Calculations on rhombohedral aluminum carbide ((0001) biaxial strain, ε = -2.4%) with DFT-PBEsol (remark: without LO-TO splitting) yield a highest zone-center phonon of 853 cm⁻¹. In the lab, Al4C3 (R-3m) shows a highest zone-centre phonon of 864 cm⁻¹ (the highest of six Raman-active modes, at room temperature, by Raman spectroscopy, on a powder). With PET-OMAD-S (machine-learned potential), we obtain for CNTaTi (No. 123) (remark: without LO-TO splitting) a highest zone-center phonon of 638 cm⁻¹.